First-principles data

We ran r2SCAN+U on BaV4O9 (space group P2/c) and found that its OH* binding free energy ΔG_OH is -0.29 eV, its oxygen evolution overpotential η is 1.39 V, its ΔG_O* − ΔG_OH* is 0.62 eV and its distance of the descriptor ΔG(*O) − ΔG(*OH) from 1.6 eV is 0.98 eV.

When CsCl-type TiCo is calculated with r2SCAN, the elongation ratio of the Wulff shape is 1, the flatness of the equilibrium crystal habit is 1, the average surface energy γ$_{avg}$ of the Wulff particle is 2.34 J/m², the 5 nm particle formation energy is -0.155 eV atom⁻¹ and the Wulff crystal sphericity is 0.93.

We ran r2SCAN on a (110)-oriented Sr$_{23}$CuHf$_{4}$O$_{32}$ surface (space group No. 8) and found that its specific surface energy is 0.64 J/m².

When CaLa2SnO6 (space group R-3) is calculated with HSE06, the theoretical direct band gap is 6.16 eV, the volumetric mass density is 6.10 g/cm3 and the E$_{compound}$ − E$_{competing}$ phases is 33 meV per atom.

When CsCl-type TmIr is calculated with r2SCAN, the V/N is 18.8 Å3/atom. When TmIr (Pm-3m) is measured, the volume is 18.85 Å³/atom (diffraction).

When the (110) surface of Zr2TiO6 (space group P42/mnm) is calculated with r2SCAN, the specific surface energy is 0.83 J/m².

When Mg$_{2}$CdZn$_{2}$S$_{5}$ (space group No. 36) is calculated with r2SCAN, the bulk modulus B$_{0}$ is 66 GPa.

When SrLu7W8O32 (space group P1) is calculated with r2SCAN+U (remark: the magnetic order is undecided), the magnetic moment per atom is 0.02 μ_B/atom.

When neodymium chromite (space group No. 62) is calculated with HSE06 (remark: 4f levels left out), the theoretical electronic band gap is 4.41 eV. Experiment gives it an optical gap of 3.1 eV (at room temperature, from a Tauc plot of absorption, on a polycrystal).

We ran r2SCAN on NdCoSi$_{2}$ (space group No. 63) and found that its r2SCAN adsorption energy of H relative to that of S is 1.73 eV.

When K$_{3}$BiO$_{4}$ (space group No. 2) is calculated with r2SCAN+rVV10, the theoretical electronic band gap is 1.82 eV.

We ran r2SCAN on a (110)-oriented ordered Mg$_{0.25}$Zn$_{0.75}$S surface (space group No. 215) and found that its specific surface energy is 0.58 J/m².

When a (001)-oriented Ca$_{2}$MgZn$_{2}$ surface (space group No. 71) is calculated with r2SCAN (remark: on (001), next to Ca, Mg and Zn), the ΔE‡_diss from H$_{2}$(g) (r²SCAN) is 0.408 eV, the r2SCAN dissociative adsorption energy of H$_{2}$ (adjacent fragments) is -0.31 eV and the r2SCAN transition-state energy for H$_{2}$ dissociation is 0.41 eV.

When an interstitial boron atom in Sc$_{3}$HfN$_{4}$ (space group No. 65) is calculated with r2SCAN, the E$_{bind}$ (single B interstitial) is -5.03 eV, the excess volume of the cell with one added B atom over the pristine cell is 14.7 Å^3 and the change in the cell's net magnetic moment due to a single boron interstitial is 0.00 μ_B.

When AgIn$_{15}$Se$_{16}$S$_{8}$ (space group No. 1) is calculated with r2SCAN+rVV10, the elastic shear modulus is 9 GPa and the E is 23 GPa.

When a (110)-oriented D022 niobium trialuminide surface is calculated with r2SCAN, the specific surface energy is 2.06 J/m².